wurtzite InN (#186) was studied in DFT-LDA (remark: doubtful), where its polycrystalline shear modulus in the Voigt-Reuss-Hill approximation equals 51.45 GPa, its VRH Young's modulus equals 136.9 GPa, its C11 equals 211.7 GPa, its C12 equals 108.3 GPa, its C13 equals 89.56 GPa and its C33 equals 213.7 GPa. Experimentally, it has a C12 of 104 GPa (298 K). Experimentally, InN (P63mc) has a C11 of 225 GPa (film, grazing-incidence inelastic x-ray scattering), a C13 of 108 GPa (film, grazing-incidence inelastic x-ray scattering) and a C33 of 265 GPa (film, grazing-incidence inelastic x-ray scattering).
AuGaTe2 (#166) was studied in PET-OMAD-S (machine-learned potential), where its polycrystalline shear modulus in the Voigt-Reuss-Hill approximation equals 28.58 GPa, its VRH Young's modulus equals 76.20 GPa, its C11 equals 112.5 GPa, its C12 equals 54.49 GPa, its C13 equals 63.40 GPa and its C33 equals 96.89 GPa.